1. hexagonal-diamond Ge (P63/mmc): DFT-LDA atomic volume 22.8 Å³/atom [experiment: Ge (Fd-3m): volume 22.63 Å³/atom (298 K, diffraction)]
2. tetragonal La2AlFeO6 (P4/mmm): PET-OMat-S (machine-learned potential) atomic volume 11.3 Å³/atom
3. SnTeO4 (Cmmm): DFT-LDA atomic volume 13.1 Å³/atom
4. indium nitride (InN): DFT (PBEsol) atomic volume 15.5 Å³/atom [experiment: volume 15.39 Å³/atom (diffraction)]